Formula; Symmetry; System; expt.; Theory; Remark; Result
Ba2ZrSnO6; P4/mmm; +2.4% biaxial strain in the (001) plane; -; rigid-ion Morse (force field); -; "strain energy per atom 17.08 meV/atom; average in-plane stress (tensile positive) 7.476 GPa"
IrPtGeSi; Pmn21; -; -; LAK; doubtful: it includes the strain energy of another functional's geometry; ΔHf -0.55 eV atom⁻¹
VW2Ge3Si3; Cm; -; -; PET-OMAD-S (machine-learned potential); -; ΔHf -0.27 eV atom⁻¹
Fe4PbGe6; I-42m; -; -; GGA-PBE; -; ΔHf -0.01 eV atom⁻¹
HfZr2TiO8; P2/m; ε_biax = +2% in the (001) plane, all other strains zero; -; PBE0; -; computed smallest valence-to-conduction band gap at the same k-point 4.639 eV
FeGa2Se4; I-42m; -; -; GGA-PBE; -; "D(E) averaged from about 0.2 eV below to about 0.2 eV above EF 0.280 states/eV per atom; degree of spin polarisation around EF -99.53 %; largest local magnetic moment (spin contribution) 3.228 μB"
SnS; Fm-3m; on the lattice of PbS; "SnS (Pnma): shear modulus 23.1 GPa (at room temperature, from the speeds of sound, on a sintered polycrystal); unstrained SnS (Pnma): Young's modulus 39.6 GPa (ultrasonic pulse echo)"; DFT-LDA; -; "modulus of rigidity (Hill average) 34.01 GPa; Young's modulus E in the Hill approximation 83.32 GPa; c11 127.6 GPa; c12 12.01 GPa; c44 23.49 GPa"
LaYSb2; P4/mmm; -; -; DFT-LDA; -; "D(E) averaged from about 0.2 eV below to about 0.2 eV above EF 0.136 states/eV per atom; modulus of rigidity (Hill average) 36.98 GPa; Young's modulus E in the Hill approximation 93.27 GPa; c11 112.0 GPa; c12 67.91 GPa; c13 15.05 GPa"
Ta2MoC3; I4/mmm; under uniaxial strain of -1% in the [100] direction; -; PET-OMat-S (machine-learned potential); -; "strain energy per atom 1.572 meV/atom; axial stress under uniaxial loading (tensile positive) -4.737 GPa"
Ba2ZrTiO6; P4/mmm; at 8 GPa; -; rev-vdW-DF2; doubtful; hole effective mass mh* harmonically averaged over directions 1.151 m_e
HfZrSn2S8; P3m1; +1.6% biaxial strain in the (0001) plane; -; PET-OMAD-S+D3(BJ) (machine-learned potential); -; mean atomic volume 21.4 Å³/atom
Li2PtGa; F-43m; +3% biaxial strain parallel to (110); unstrained Li2PtGa (F-43m): volume 13.97 Å³/atom (diffraction); SevenNet-l3i5 (machine-learned potential); -; mean atomic volume 14.5 Å³/atom